Simulation summary

DFT-PBE gives In3ScO6 in R3 a volume per atom of 13 Å3/atom.
MS2 gives an isolated sheet of WSeTe (isotropic in-plane strain of +3%) (remark: doubtful) an E_vac − E_VBM of 4.9 eV.
DFT (LDA) predicts that tetragonal Cu2NiPbS4 in I-4, tetragonal (ε_[001] = -1.6%, uniaxial) has an electronic density of states near the Fermi level (within about 0.2 eV) of 0.637 states/eV per atom.
DFT-PBE gives rock-salt lutetium monosulfide an enthalpy of formation of -1.8 eV atom⁻¹. In experiments on LuS (Fm-3m), the formation enthalpy is -416.6 kJ/mol (powder, 298 K, Knudsen effusion mass spectrometry with Gibbs-Duhem integration).
DFT-PBEsol gives monoclinic Sn2As2O7 in P21/c, monoclinic (fixed Sn2P2O7 cell) a mean nearest-neighbour distance of 1.768 Å and a ⟨d⟩ from the As site to its 4 NNs of 1.700 Å.
DFT-PBE predicts that 4H-silicon carbide (biaxially strained by +1% in the (0001) plane) has a static dielectric constant κ of 11. In experiments on unstrained SiC (4H, P63mc), the static permittivity is 9.7 (300 K).
DFT-PBEsol predicts that trigonal WSiC2 in P3m1, trigonal has a length of lattice vector a of 3.093 Å, a c-axis lattice parameter of 11.08 Å, a mass density of 8.537 g/cm3, a mean nearest-neighbour distance of 1.934 Å, a distance from carbon to the closest atom in its first coordination shell of 1.885 Å and a distance from carbon to the furthest atom in its first coordination sphere of 2.094 Å.
PET-OMAD-S (machine-learned potential) gives trigonal AgLiCu2Te2 in P-3m1, trigonal an enthalpy of formation of -0.2 eV atom⁻¹.